Calculated properties

Formula & Space group & Case & Method & Remark & Result & measured \\
\hline
CoAs2 (cobalt diarsenide) & Pbca & - & r2SCAN & - & net spin moment 0.00 Bohr magnetons per atom & - \\
V2IBr3 & Pc & - & r2SCAN & - & cell volume per atom 26.6 Å3/atom & - \\
MgCu4Sn & F-43m & - & PBE & - & compression modulus 101 GPa & - \\
CoBaO2 & P3_121 & - & PBEsol+DMFT at 600 K & - & magnetic-ion share of the DOS at whichever edge of that gap has the smaller share 36 % & - \\
SnNbTi & P6_3/mmc & - & r2SCAN & - & crystallographic density Dx 7.81 g/cm³; atomization energy per atom 5.11 eV per atom; DOS(EF) 0.854 per eV per atom & - \\
AgBiS2 (silver bismuth sulfide) & Fd-3m & - & r2SCAN & - & E_f -0.31 eV per atom & AgBiS2 (phase not stated): formation enthalpy -118.6 kJ/mol (298 K, EMF) \\
KNaSO4 & P3m1 & - & HSE06 & - & computed band-gap energy 6.91 eV & - \\
Bi2Ge3Te6 & R3m & - & r2SCAN+D4 & - & crystallographic density Dx 6.82 g/cm³; DOS(EF) 0.09 per eV per atom & density 7.15 g/cm³ (directly measured density) \\
GaRh2Fe7 & P4/mmm & - & r2SCAN & - & net spin moment 2.03 Bohr magnetons per atom & - \\
FeCaSbI7 & P-1 & - & r2SCAN+rVV10 & - & computed lowest direct bandgap 0.91 eV & - \\
NaNiO2 & P21/c & - & r2SCAN+U & - & cell volume per atom 9.8 Å3/atom & NaNiO2 (C2/m): volume 9.98 Å³/atom (diffraction) \\
SbOF & Pna21 & - & r2SCAN & - & crystallographic density Dx 4.85 g/cm³; atomization energy per atom 3.96 eV per atom & - \\
SrCu2(BO3)2 (SCBO) & I-42m & - & a study of an altermagnet's splitting in HSE06 (with r2SCAN's k-mesh correction) & from a coarse k-mesh & mean altermagnetic spin-splitting energy calculated with the HSE06 hybrid functional 0.005 eV & - \\
Co5O6 & C2/m & - & r2SCAN+U+rVV10 & - & cell volume per atom 9.8 Å3/atom & - \\
Ni3Co5 & P4/mmm & - & r2SCAN & - & largest local moment 2.00 μB; magnetisation μ0M 1.55 T; magnitude of the spin polarization at the Fermi level 68 %; energy change from FM to the most stable non-FM ordering 142 meV per magnetic atom & - \\
AlCuRh & P4mm & - & r2SCAN & - & cell volume per atom 12.7 Å3/atom & - \\
VIn4F7 & Cm & - & r2SCAN+U & - & cell volume per atom 19.1 Å3/atom & - \\
Ruddlesden-Popper Al2La2SrO7 & - & - & PBE0 & - & E_f -3.36 eV per atom & - \\
TiLa2O5 & P2_1/m & - & r2SCAN & - & cell volume per atom 15.4 Å3/atom & TiLa2O5 (Pnma): volume 15.32 Å³/atom (diffraction) \\
NiNa2O2 & Immm & treated as non-magnetic & r2SCAN+rVV10 & - & cell volume per atom 11.2 Å3/atom & NiNa2O2 (Cmc21): volume 11.84 Å³/atom (diffraction) \\
Cr2SBr2 & C2/c & - & a learned potential, which relaxed it where DFT didn't & - & relaxed volume (MLIP only) 22.51 Å3/atom; formation energy of the structure optimised solely with a machine-learnt potential -0.806 eV per atom; MLIP hull distance at the MLIP-optimized geometry 89 meV atom⁻¹ & - \\
HgBiOBr & P4/nmm & - & HSE06 & - & computed lowest direct bandgap 1.04 eV & - \\
NaTcO5P & C2/c & - & r2SCAN & - & cell volume per atom 11.5 Å3/atom & - \\
EuLi2SiS4 & I-42m & - & PBE & - & crystallographic density Dx 3.31 g/cm³; atomization energy per atom 4.11 eV per atom & - \\